At the PET-MAD-S 1.6+D3(BJ) (machine-learned potential) level, B4 zinc oxide shows a Debye temperature from elastic constants of 389.2 K. In experiments on ZnO (P63mc), the Debye temperature is 440 K (calorimetric, adiabatic calorimetry below 20 K).
At the DFT (PBE) level, α-titanium shows a Debye temperature from elastic constants of 406.6 K. When it is measured, the Debye temperature is 420 K (low-temperature value).
At the DFT (PBEsol) level, In3PSb2 [P3m1, No. 156] shows a Debye temperature from elastic constants of 212.3 K.
At the PET-OMAD-S (machine-learned potential) level, ordered Mg0.75Zn0.25O [Pm-3m, No. 221] shows a Debye temperature from elastic constants of 788.6 K.
According to DFT (PBE), NaLiTa2O4 [P-3m1, No. 164] has a Debye temperature from elastic constants of 510.8 K.
According to PBE+D4, La2SSe2 [P-6m2, No. 187] has a Debye temperature from elastic constants of 153.8 K.
According to GFN1-xTB (tight binding), ordered InP0.5As0.5 [Pm, No. 6] (Pm ordering, 44% unlike pairs) has a Debye temperature from elastic constants of 212.5 K.
According to DFT (PBEsol), LuIn2Ga [P4/mmm, No. 123] has a Debye temperature from elastic constants of 222.0 K.
According to DFT (PBE), iron disilicide [P4/mmm, No. 123] has a Debye temperature from elastic constants of 709.8 K. When FeSi2 (Cmce) is measured, the Debye temperature is 630 K (0 K, calorimetric, heat capacity).
According to DFT (PBE), lithium tantalate [Cmcm, No. 63] has a Debye temperature from elastic constants of 276.1 K. In the lab, LiTaO3 (R3c) shows a Debye temperature of 504 K (from elastic constants, tantalum-rich crystal).
At the SevenNet-0+D3(BJ) (machine-learned potential) level, magnesium niobate [P21212, No. 18] shows a Debye temperature from elastic constants of 482.2 K.
At the DFT (r2SCAN) level, lonsdaleite (carbon) shows a Debye temperature from elastic constants of 2286 K. When C (diamond, Fd-3m) is measured, the Debye temperature is 2200 K (approximate).
At the DFT (PBEsol) level, Cd2ZnS3 [Imm2] shows a Debye temperature from elastic constants of 254.9 K.
At the DFT (PBEsol) level, MnCo [Pm-3m, No. 221] shows a Debye temperature from elastic constants of 548.0 K.
At the DFT (PBEsol) level, TiWC [P3m1, No. 156] shows a Debye temperature from elastic constants of 485.7 K.
According to MACE-MPA-0 (machine-learned potential), Ga2B2AsSb3 [Pm, No. 6] has a Debye temperature from elastic constants of 288.5 K.